With PBE, we obtain for Mo$_6$C$_5$ in C2/m, #12 a lattice parameter along the a axis of 5.356 Å, a lattice constant b of 9.329 Å, a cell parameter along the c axis of 5.312 Å, a crystallographic density D$_x$ of 8.448 g/cm³, a nearest-neighbor distance averaged over all atoms of 2.078 Å and a conventional unit cell angle β of 109.7 °. With SevenNet-l3i5 (machine-learned potential), we obtain for MoPt in P$\bar{3}$m1, #164 a formation energy of 0.0 eV per atom. Calculations on Al2NP in P3m1 with PBE yield a lattice parameter along the a axis of 3.489 Å, a cell parameter along the c axis of 5.794 Å, a crystallographic density D$_x$ of 2.690 g/cm³, a nearest-neighbor distance averaged over all atoms of 2.038 Å, a distance from aluminum to the closest atom in its first coordination shell of 1.911 Å and a distance from Al to its farthest first-shell neighbor of 2.073 Å. Calculations on PbNbO3 in Pm-3m with MACE-MPA-0 (machine-learned potential) yield a volume of 14 A^3/atom. Calculations on Sc3InN4 in R-3m (-1% biaxial strain in the (0001) plane) with PBEsol yield an electron effective mass m* of 0.40 m₀. With PET-OMat-S (machine-learned potential), we obtain for Li$_3$Mg$_5$ in P3m1, #156 a G$_{Hill}$ of 14.01 GPa, a modulus of elasticity (Hill average) of 35.50 GPa, an elastic modulus C$_{11}$ of 47.63 GPa, an elastic modulus C$_{12}$ of 22.91 GPa, an elastic modulus C$_{13}$ of 9.71 GPa and an elastic modulus C$_{33}$ of 49.38 GPa. Calculations on Ba$_3$Ti$_2$SnO$_9$ in Cmmm, #65 (P = 10 GPa) with PBE (remark: doubtful) yield a harmonic mean of the directional hole effective masses of 1.182 m₀. Calculations on CdMnSe2 in Cm (+1.6% biaxial strain in the (010) plane) with PBEsol yield an electron effective mass m* of 0.16 m₀. With PET-OMat-S (machine-learned potential), we obtain for TaNbP$_2$ in C2, #5 a lowest q = 0 optical phonon frequency ν$_{opt}$ (minus sign if imaginary) of 111.8 1/cm. With GLLB-SC, we obtain for cubic SrSnO3 in Pm-3m an electron effective mass m* of 0.24 m₀. With MACE-MPA-0 (machine-learned potential), we obtain for SrCaGaSbO$_6$ in I$\bar{4}$, #82 a lowest q = 0 optical phonon frequency ν$_{opt}$ (minus sign if imaginary) of -106.9 1/cm. With r²SCAN, we obtain for HfSnO$_4$ in Cm, #8 a calculated electronic band gap of 3.3 eV. With PBE, we obtain for L10 AuCu (P = 6 GPa) a bulk resistivity × MFP, basal plane of 7.908 10⁻¹⁶ Ω m² and a product of resistivity and electron mean free path along the c direction of 8.917 10⁻¹⁶ Ω m². With PBEsol, we obtain for tantalum(IV) carbide in P$\bar{6}$m2, #187 (fixed MoC cell) an electronic density of states near the Fermi level (within about 0.2 eV) of 0.667 states/eV per atom, an average Fermi velocity of 4.401 10⁵ m/s, a G$_{Hill}$ of 195.9 GPa, a modulus of elasticity (Hill average) of 515.2 GPa, an elastic modulus C$_{11}$ of 743.9 GPa and an elastic modulus C$_{12}$ of 330.6 GPa. Experiment gives unstrained TaC (Fm-3m) a shear modulus of 221 GPa and a Young's modulus of 487 GPa (nanoindentation). Calculations on SrCo$_2$O$_3$ in Cmmm, #65 (magnetic ordering: ferromagnetic) with PW91+U yield a calculated electronic band gap of 0.0 eV. Calculations on TaW$_2$O$_8$ in Amm2, #38 (-0.8% strain applied along the [010] axis) with PET-OMat-S (machine-learned potential) yield a volume of 12 A^3/atom. Calculations on Sn$_3$Ge$_3$N$_8$ in R$\bar{3}$m, #166 with PBE+D3(BJ) yield a calculated minimum direct band gap of 0.973 eV. Calculations on Cu3Au-type ScPt$_3$ with CHGNet 0.3.0 (machine-learned potential) yield a lowest q = 0 optical phonon frequency ν$_{opt}$ (minus sign if imaginary) of 71.05 1/cm. With PET-OMat-S (machine-learned potential), we obtain for hunchunite (Au$_2$Pb) (biaxial ε$_∥$ = +1%, (001) plane) (remark: without LO-TO splitting) a highest Γ-point phonon frequency of 168 1/cm. With HSE06@PBE, we obtain for HgZn$_3$Se$_2$Te$_2$ in Pmm2, #25 (+1% biaxial strain parallel to (001), zero out-of-plane strain) a calculated electronic band gap of 1.0 eV. With HSE06@PBE, we obtain for MgZn2O3 in P3m1 (+1.5% biaxial strain in the (0001) plane) a calculated electronic band gap of 3.0 eV. Measurements on MgZn2O3 (alloy, P63mc) find a band gap of 3.99 eV (film, optical transmission). Calculations on Al$_2$PAs in P$\bar{4}$m2, #115 with PBE yield a harmonic mean of the directional hole effective masses of 0.281 m₀. Calculations on gallium mononitride (+2% strain applied along the [1$\bar{1}$00] axis) with LDA yield a lowest q = 0 optical phonon frequency ν$_{opt}$ (minus sign if imaginary) of 135.5 1/cm. With LDA, we obtain for TaNbC$_2$ in P4/mmm, #123 (remark: doubtful: it includes the strain energy of another functional's geometry) a formation energy of -0.7 eV per atom. With PBE, we obtain for Ba$_4$PdO$_6$ in R$\bar{3}$c, #167 a crystallographic density D$_x$ of 6.386 g/cm³, a nearest-neighbor distance averaged over all atoms of 2.327 Å, a lattice parameter along the a axis of 10.31 Å, a cell parameter along the c axis of 12.75 Å and a first-shell ⟨d⟩ at the Ba site of 2.784 Å. With PET-MAD-S 1.6 (machine-learned potential), we obtain for La2In3Sn2Pb in Pmmm a G$_{Hill}$ of 23.94 GPa and a modulus of elasticity (Hill average) of 60.62 GPa. Calculations on MgCdW$_2$O$_8$ in P2, #3 with PBEsol yield a crystallographic density D$_x$ of 7.428 g/cm³, a nearest-neighbor distance averaged over all atoms of 1.898 Å, a lattice parameter along the a axis of 4.853 Å, a lattice constant b of 5.804 Å, a cell parameter along the c axis of 5.020 Å and a conventional unit cell angle β of 91.13 °. Calculations on HfZr3O8 in P-4m2 (+1% uniaxial strain along [110]) with PBEsol yield a lattice parameter along the a axis of 3.591 Å, a cell parameter along the c axis of 10.32 Å, a crystallographic density D$_x$ of 7.241 g/cm³, a nearest-neighbor distance averaged over all atoms of 2.075 Å, a distance from zirconium to the closest atom in its first coordination shell of 2.078 Å and a distance from Zr to its farthest first-shell neighbor of 2.078 Å. Calculations on Co$_4$NiSi$_{10}$ in Immm, #71 (shear strain of +5.4% between the [100] and [001] directions) with PET-OMat-S (machine-learned potential) yield an E$_{strained}$ − E$_{unstrained}$ of 5.523 meV per atom and a τ of 2.545 GPa. Calculations on Sc$_2$GaAlO$_6$ in P$\bar{6}$m2, #187 (-2.25% strain applied along the [1$\bar{1}$00] axis) with PBEsol yield a calculated minimum direct band gap of 3.366 eV. Calculations on Sn$_5$Si$_3$ in P3m1, #156 with RPBE yield an electronic density of states near the Fermi level (within about 0.2 eV) of 0.144 states/eV per atom. With PBE, we obtain for rubidium tetrachloropalladate(II) in P4/mmm, #123 a volume of 34 A^3/atom.